Simulation summary

TaZr5C2N4 (P-6m2); DFT-HSE06; density of states within about 0.4 eV of the Fermi level 0.192 states/eV per atom
intermetallic WNb (P2_1/m); PBEsol+DMFT; largest lasting moment of a d shell in the paramagnet 0.093 μB; largest instantaneous moment of a d shell 1.714 μB; mass enhancement of the quasiparticles 1.050
wolframite-type WNiO4, +2% biaxial strain in the (001) plane; SevenNet-0 (machine-learned potential) (remark: not the ground state); volume 11.5 Å³/atom; vs observed: unstrained WNiO4 (P2/c): volume = 10.65 Å³/atom (diffraction)
K2LiP (R3m); DFT-HSE06 (remark: doubtful: it relaxed to a cell whose proportions differ from the given one's by over 8%); formation energy -0.34 eV/atom